Computed values

LaLuO3 [P3m1, No. 156], -0.75% uniaxial strain along [11-20] by HSE06@PBE -> calculated E_g 5.99 eV; vs measured: LaLuO3 (Pnma): optical gap 5.6 eV (at an unstated temperature, on a single crystal)
AlSr2NbO6 [P4/mmm, No. 123], P4/mmm order with 67% unlike pairs by r2SCAN+rVV10 -> calculated E_g 2.61 eV